Within RPBE//rev-vdW-DF2, the reaction AlH(iPr-amd)* → Al(iPr-amd)* + H* on Co(0001) (iPr-amd: N,N'-diisopropylacetamidinate) (remark: this method puts whole depositions too far uphill) is found to have a reaction energy (each species adsorbed separately) of -2.68 eV. Within HSE, Te interstitial inside the layer of free-standing monolayer 2H-WTe2 is found to have a most stable charge with Fermi level in mid gap of 0.00 e, a highest stable charge of 1 e and a lowest stable charge of -1 e. Within r2SCAN-D4//ωB97X-D3(BJ), the gas-phase dissociative electron attachment e⁻ + InCl2(NEt2) → InCl2 + NEt2⁻ (remark: not checked against measurements) is found to have a thermochemical threshold energy at 0 K of 1.49 eV. Within r²SCAN, a Zn atom (bonded to 4 O at 1.93 to 2.18 Å) in InGaZnO4 with an amorphous structure (quenched structure 1, no defects) (remark: such values missed their lab check; a learned potential made the glass) is found to have a quadrupole coupling C_Q of ⁶⁷Zn of 23.4 MHz and a field-gradient asymmetry η of 0.64. Within r²SCAN, N on O's site next to Si on Ga's site in β-Ga2O3 (space group C2/m) (in its lowest form at each charge) (remark: not checked against measurements) is found to have a relaxation volume (charge 0) of -3.1 Å³, a slope of the formation energy with tensile biaxial strain in the (001) plane (charge 0) of 31 meV/% and a slope of the formation energy with tensile strain under uniaxial stress along [100] (charge 0) of -22 meV/%. one Cu atom on free-standing monolayer 1T-HfSe2 with one Se vacancy in the upper face was studied in rev-vdW-DF2 on r2SCAN+rVV10 geometries (remark: not checked against measurements), where its barrier to pass through the sheet from where it lands (from above) equals 1.04 eV and its barrier to pass through the sheet from where it lands (from below) equals 0.37 eV. the reaction AlH(CH3)Cl* → AlH(CH3)* + Cl* on Al/Ir-terminated IrAl(110) was studied in rev-vdW-DF2 (remark: this method puts whole depositions too far uphill; a bond is so stretched that an adsorbate may be little more than its pieces), where its reaction energy (each species adsorbed separately) equals 0.23 eV. An O atom (bonded to 1 In and 3 Zn; 3.66 Å from the defect) at an O vacancy (charge +2; the missing O was bonded to 3 In and 2 Zn; nearest metals In at 2.5 Å, In at 2.5 Å, Zn at 2.5 Å, In at 2.6 Å and Zn at 2.7 Å) in amorphous In-Zn oxide (In:Zn = 1:5) was studied in HSE06 on r2SCAN geometries (remark: such values missed their lab check; a learned potential made the glass), where its quadrupole coupling C_Q of ¹⁷O equals 2.52 MHz. The point defect Si(O) in hexagonal La2O3 (space group P-3m1, no. 164) (on the 2d site with 4 La + 3 O neighbours at a mean 2.60 Å, with the pure elements as reservoirs) was studied in HSE (remark: an unsure finite-size correction; not checked against measurements), where its formation energy with Fermi level in mid gap equals 3.75 eV, its most stable charge with Fermi level in mid gap equals 6 e and its formation energy with Fermi level at valence band top (charge +6) equals -12.07 eV. Within TASK, a Si vacancy near the Si4O5N2/Si(001) interface (5.0 Å into the Si from interface 2, at a site bonded to 4 Si) (remark: one site in one model; one charge is only metastable; the defect moves or rebonds away from this site; the carrier is trapped on other atoms nearby; the same calculation in HSE06 missed its lab check) is found to have a transition level above valence band of Si (-1/-2) of 1.28 eV. An O atom (bonded to 3 Zn; 2.84 Å from the defect) at an O vacancy holding two H (charge +2; as one H on metal and a hydroxyl; the missing O was bonded to 1 Ga and 3 Zn; nearest metals Ga at 1.8 Å, Zn at 2.1 Å, Zn at 2.3 Å, Zn at 2.8 Å and Zn at 3.3 Å) in amorphous mixed oxide of indium, gallium and zinc in the atomic proportions 1:3:6 was studied in LAK on r2SCAN geometries (remark: such values missed their lab check; a learned potential made the glass; the structure isn't a minimum in HSE06), where its quadrupole coupling C_Q of ¹⁷O equals 3.77 MHz. The reaction Si-O + HCl → Si-Cl + H-O of one molecule with one Si-O bond in Si36O75H6 model of amorphous SiO2 with a 1:6 OH-to-Si ratio (minimum from a search over such bonds) was studied in PBE0-D3(BJ) on r2SCAN+rVV10 geometries (remark: the same calculation in r2SCAN+rVV10 missed its lab check on reaction energies; the glass is a bond-switching model), where its reaction energy (from the free gas and the empty glass, negative if favourable) equals -0.21 eV. The reaction Si-O + HCl → Si-Cl + H-O of one molecule with one Si-O bond in Si36F8O68 model of FSG (SiOF) containing 7 atom % F (in the transition-state structure for one 1.63 Å bond of the attacked SiO4 unit, selected for a low-energy TS, the leaving O bridging 2 Si at an angle of 132°) was studied in r2SCAN+rVV10 (remark: the glass is a bond-switching model; the highest of 2 saddles), where its distance from the attacked Si to the leaving O equals 2.21 Å, its distance from the attacked Si to the molecule's Cl equals 2.12 Å, its distance from the molecule's Cl to the transferred H equals 2.43 Å and its distance from the leaving O to the transferred H equals 0.98 Å. a parallel bilayer of BN midway between Ab Bc and Ab Ca stacking (compressive normal stress of 0.5 GPa across the layers, letters run bottom to top, capital letters denote anions) was studied in HSE06-D3(BJ) on r2SCAN+rVV10 geometries (remark: not checked against measurements; sensitive to the layer spacing, which this method didn't relax), where its energy (enthalpy) relative to Ab Bc stacking equals 4.21 meV per unit cell. the reaction CH3C(CH2)C(CH2)(CH3)O* → CH3C(CH)C(CH2)(CH3)O* + H* on Ru(0001) was studied in rev-vdW-DF2 (remark: not checked against measurements), where its reaction energy (each species adsorbed separately) equals -0.32 eV. An N atom (in C2H6N; bonded to 2 C, and to 2 Mo of the surface) of the adsorbed product of the step SiMe3(NMe2) → SiMe3* + NMe2* on Mo(110), with half a layer of O in threefold hollows (2×1) (coverage 0.89 per nm²) was studied in r2SCAN on r2SCAN+rVV10 geometries (remark: the product may have lower forms), where its Bader charge of N (ground state) equals -1.19 e, its Bader charge of N (with the core hole, counting its charge) equals -1.18 e and its adsorbate's gain of Bader electrons with the core hole (which overstates the charge transfer) equals 0.58. interstitial H in amorphous In-Ga-Zn-O with an In:Ga:Zn atomic ratio of 2:2:1 (Q = +1, μ_3-hydroxo, r(Zn–O) = 2.09, 2.18 Å, r(In–O) = 2.16 Å, shortest r(H···O′) = 2.03 Å) was studied in r²SCAN (remark: a learned potential made the glass; this method's wavenumbers just missed their lab check), where its harmonic O-H stretch wavenumber equals 3510 cm-1, its O-H bond length equals 0.977 Å and its Bader charge of H equals 0.58 e. An In atom (neighbours O at 2.10, 2.14, 2.15, 2.18 and 2.19 Å; nearest metal Ga at 3.01 Å; 2.41 Å from the defect) at an O vacancy (charge +1; the missing O was bonded to 3 In and 1 Ga; nearest metals Ga at 1.8 Å, In at 2.4 Å, In at 2.5 Å, In at 2.6 Å and Zn at 3.0 Å) in amorphous mixed oxide of indium, gallium and zinc in the atomic proportions 1:3:2 was studied in LAK on r2SCAN geometries (remark: not checked against measurements; a learned potential made the glass; the isotropic part lacks core polarization; this form is never the stable one in HSE06), where its isotropic ¹¹⁵In hyperfine coupling equals 192 MHz, its principal ¹¹⁵In hyperfine value (smallest in size) equals 182 MHz, its principal ¹¹⁵In hyperfine value (middle in size) equals 183 MHz and its principal ¹¹⁵In hyperfine value (largest in size) equals 210 MHz. Within ωB97X-D3(BJ), gaseous WO(OMe)⁺ (triplet, cation of: methoxooxotungsten) (remark: a ground state's spin is unsure) is found to have a shortest W-O distance (center to ligand) of 1.658 Å, a longest W-O distance (center to ligand) of 1.794 Å and a O-W-O angle of 115 degrees. Within GGA-PBEsol, LiAg2Ge (space group Fm-3m, no. 225) is found to have a lattice constant a of 6.3017 Å. When it is measured, a = 6.326 Å (diffraction). N(i)-N(i) in diamond cubic Si (charge 0, C2h symmetry, atom: one of the defect's two N, with 3 Si as neighbours) was studied in r²SCAN, where its on-site force constant (stiffest axis, with all other atoms held) equals 47.4 eV/Å², its on-site force constant (middle axis, with all other atoms held) equals 22.1 eV/Å² and its on-site force constant (softest axis, with all other atoms held) equals 4.42 eV/Å². Within B3LYP-D4/C-PCM, the second transition state in the aqueous cleavage of the Si-O bond of Si(OH)2-O in the ring Si(OH)2O(SiH2O) (a cluster model of strained SiO2) by F⁻ (3 further explicit waters, etchant at 1 mol/L, associative path; at this point: Si-O breaks) is found to have a Si-O distance (bond to the leaving group) of 2.180 Å and a magnitude of the imaginary frequency of 157 cm-1. Within RPBE//rev-vdW-DF2, MoO2* dissociation to MoO* + O* over Si-precovered, Si-terminated tetragonal MoSi2(112) (16.9 adatoms/nm²) (cell cross-section 1.24 nm^2) (remark: this method puts whole depositions too far uphill; the surface itself rearranges; the layer rearranges into a lower form than its reference; the layer has a lower arrangement that the search missed) is found to have a reaction energy (each species adsorbed separately) of -0.26 eV. A Zn atom (bonded to 4 O; 3.99 Å from the defect) at interstitial H (charge -1; as H on metal; nearest metals Zn at 1.6 Å, Zn at 1.9 Å, Zn at 2.6 Å, Zn at 2.8 Å and Zn at 2.9 Å) in amorphous mixed oxide of indium, gallium and zinc in the atomic proportions 1:1:4 was studied in HSE06 on r2SCAN geometries (remark: such values missed their lab check; a learned potential made the glass; usually not the lowest form at this charge; includes a lasting rearrangement of the glass), where its quadrupole coupling C_Q of ⁶⁷Zn equals -20.4 MHz. Within r2SCAN+rVV10, a shorted capacitor of monoclinic (P21/c) ZrO2 (001) between Si-ended CoSi2(001) electrodes (8 cation planes thick, clamped to the polar phase's lattice, twofold axis a along the polar phase's long axis, fluorite-type CoSi2 strained to fit the film, abrupt single-domain model, planes counted from an interface, mean of both sides) (remark: not checked against measurements) is found to have a mean cation Bader charge in cation plane 1 of 2.48 e, a mean cation Bader charge in cation plane 2 of 2.67 e, a mean cation Bader charge in cation plane 3 of 2.67 e and a mean cation Bader charge in cation plane 4 of 2.67 e. Bis(ethylcyclopentadienyl)ruthenium adsorbed on a full inhibitor layer of 2,2,6,6-tetramethyl-3,5-heptanedione (enol) (bound by Hthd + OH* → C11H19O2* + H2O; 1.4 per nm²) on amorphous SiO2 with 4.1 OH per nm² (1.45 nm² cell, gas at 10 Pa) was studied in transition-state theory on rev-vdW-DF2//r2SCAN+rVV10 (remark: not checked against measurements; one patch of a glass that a learned potential made; the reference layer relaxed to a lower form; the slab has a lower form; with estimated vibrations), where its log10 of the equilibrium fractional coverage by the intact molecule, ignoring reactions (250 °C) equals -7.9. Within r²SCAN, an O atom (bonded to 2 In and 2 Zn; 2.85 Å from the defect) at interstitial H (charge -1; as a hydroxyl; nearest metals Zn at 2.6 Å, In at 2.7 Å, In at 2.8 Å, Zn at 2.9 Å and In at 3.1 Å) in amorphous In-Zn oxide (In:Zn = 2:1) (remark: not checked against measurements; a learned potential made the glass; it may ionize in a larger cell; metals trap two of the electrons, and in HSE06 such forms are almost never as stable as charge +1; without the cell's charged background, about 0.2 eV higher per unit of positive charge; with the core hole its sign may differ) is found to have an initial-state O 1s binding-energy shift (relative to its element's mean in the defect-free film) of -0.09 eV and an initial-state O 1s binding-energy shift (relative to the same atom without the defect) of -0.17 eV. the reaction Ti(N(CH3)2)2Cl* → Ti(N(CH3)2)2* + Cl* on Al-terminated Al3Ti(110) was studied in rev-vdW-DF2 (remark: this method puts whole depositions too far uphill), where its reaction energy (each species adsorbed separately) equals 0.43 eV. Interstitial N in HfZrO4 (space group P21) (an ordered alloy) was studied in r²SCAN (remark: the spin is unsure; a lower state may be missing), where its unpaired electrons (charge +3) equals 0.0, its unpaired electrons (charge +1) equals 0.0, its unpaired electrons (charge 0) equals 1, its unpaired electrons (charge -1) equals 0.0, its unpaired electrons (charge -3) equals 0.0 and its local moment on the N atom (charge 0, in its PAW sphere) equals 0.49 μB. Hf0.5Zr0.5O2:Sc (Pca2₁, 6.25% cation-site substitution, 1.56% of O sites vacant for charge balance) (film orientation (111), biaxial strain -3%, one Hf15Zr15Sc2O63 SQS, switching path: uniform, polar ↔ spacer layer swap) was studied in HSE06 on r2SCAN+rVV10 geometries (remark: not checked against measurements), where its switching barrier equals 35.3 meV per formula unit. Within r2SCAN+rVV10, the band of the Si-H stretch of SiH bonded to three C (4 modes per cell) at the reacting site before the step Si-H* + SiMe3(NMe2) → Si-SiMe3* + HNMe2 on hydrogen-terminated Si-face 4H-SiC(0001) surface (one H on each surface Si) (supercell cross-section 1.0 nm²) is found to have a harmonic wavenumber (intensity-weighted mean) of 2186 cm-1, an anharmonic wavenumber (Morse estimate) of 2110 cm-1 and a harmonic wavenumber with D in place of H of 1573 cm-1. Within rev-vdW-DF2, loss of one H atom from adsorbed CoH(PF3) to the surface, forming Co(PF3)* and H*, on Si-terminated CoSi2(111) (remark: this method puts whole depositions too far uphill) is found to have a reaction energy (each species adsorbed separately) of -0.20 eV.